SevenNet-0 (machine-learned potential) gives ScAlN2 (Pna21) (remark: doubtful: it relaxed to a cell whose proportions differ from the given one's by over 8%) an average volume per atom of 12.4 A^3/atom.
LDA gives tetragonal CuScO2 (copper scandium oxide) (P4/mmm) an average volume per atom of 9.9 A^3/atom. Measurements on CuScO2 (P63/mmc) find a volume of 12.79 Å³/atom (250 K, diffraction).
Stillinger-Weber (force field) gives rhombohedral Cd3ZnSeTe3 (R3m) (P = 0.5 GPa) an average volume per atom of 30.6 A^3/atom.
WC gives rhombohedral In2NP (R3m) (biaxial ε_∥ = -1%, (0001) plane) an average volume per atom of 20.3 A^3/atom.
PET-OMat-S (machine-learned potential) predicts that rhombohedral CdIn4As4S (R3m) has an average volume per atom of 29.1 A^3/atom.
WC gives alpha-quartz SiO2 (P3221) an average volume per atom of 13.0 A^3/atom. Experiment gives it a volume of 12.56 Å³/atom (diffraction).
PBE gives KAlTi2O6 (P4/mmm) an average volume per atom of 11.5 A^3/atom.
SCAN gives orthorhombic CoNiGeSi (Pmm2) (under uniaxial strain of +2.4% in the [001] direction) an average volume per atom of 11.8 A^3/atom.
LDA predicts that trigonal HfSSe (P-3m1) (P = 2 GPa) has an average volume per atom of 21.0 A^3/atom.
PBE+D3(BJ) gives hexagonal AuGaS2 (P-6m2) an average volume per atom of 23.1 A^3/atom.
r²SCAN gives orthorhombic HfGe2SiO8 (Cmm2) an average volume per atom of 9.7 A^3/atom.
r²SCAN gives antiperovskite Cr3GaN (biaxial ε_∥ = -1.2%, (001) plane) an average volume per atom of 10.8 A^3/atom.
PBEsol+D3(BJ) gives hexagonal Cs2Zn2Cl3Br3 (P-6m2) (biaxial ε_∥ = +1.2%, (10-10) plane) an average volume per atom of 27.8 A^3/atom.
PBEsol predicts that rhombohedral ordered In0.75Al0.25P (R3m) has an average volume per atom of 24.1 A^3/atom.
PBE gives tetragonal B12PbGe (P4/mmm) an average volume per atom of 10.5 A^3/atom.
PBEsol gives monoclinic TaSbSe5 (Pm) (remark: doubtful: it relaxed to a cell whose proportions differ from the given one's by over 8%) an average volume per atom of 33.0 A^3/atom.
rev-vdW-DF2 predicts that NiC3Sb4 (I-42m) (at 4 GPa) has an average volume per atom of 18.2 A^3/atom.
PET-MAD-S 1.6 (machine-learned potential) gives rhombohedral TaWMoN3 (R3) (biaxial ε_∥ = -0.75%, (0001) plane) an average volume per atom of 10.2 A^3/atom.
PBE predicts that monoclinic LaPTe3 (P2_1/m) has an average volume per atom of 30.1 A^3/atom.
optB88-vdW gives trigonal Sn6C5Ge (P3m1) an average volume per atom of 18.6 A^3/atom.
r2SCAN+SOC gives Ba2HfPbO6 (P4/mmm) (+1.2% uniaxial strain along [001]) an average volume per atom of 15.2 A^3/atom.
Stillinger-Weber (force field) gives orthorhombic Hg2ZnSeTe2 (Imm2) an average volume per atom of 29.8 A^3/atom.
PET-OMat-S (machine-learned potential) predicts that Cu3Au-type Pt3Zn has an average volume per atom of 15.1 A^3/atom. As measured, Pt3Zn (Pm-3m) has a volume of 14.75 Å³/atom (diffraction).
PET-OMAD-S+D3(BJ) (machine-learned potential) gives orthorhombic GaB7N4P4 (Pmm2) (P = 3 GPa) an average volume per atom of 11.1 A^3/atom.